formula, symmetry, case, measured, theory, calculated band gap [eV]
SnPbYI₇, "Cm, No. 8", -, -, HSE06 hybrid DFT, 2.67
Sr2PtO4, Imma, -, -, MVS, 1.76
Rb₂ZrBr₅I, "I4mm, No. 107", -, -, HSE06 hybrid DFT, 3.39
Mg₂ZnAl, "P6₃/mmc, No. 194", -, -, HSE06 hybrid DFT, 0.00
SrCaRuH₆, "F4̄3m, No. 216", -, -, GW (G0W0 from HSE06), 4.33
rhombohedral aluminum carbide, -, -, "band gap = 2.3 eV (single crystal, optical absorption)", TASK, 2.02
ZrTiPbO₂, "Cmcm, No. 63", -, -, BEEF-vdW, 0.00
zirconium trisulfide (ZrS₃), "P2₁/m, No. 11", +1.5% [010] uniaxial strain, "unstrained ZrS3 (ZrSe3 type, P21/m): optical gap = 2.2 eV (optical absorption)", HISS+SOC, 2.53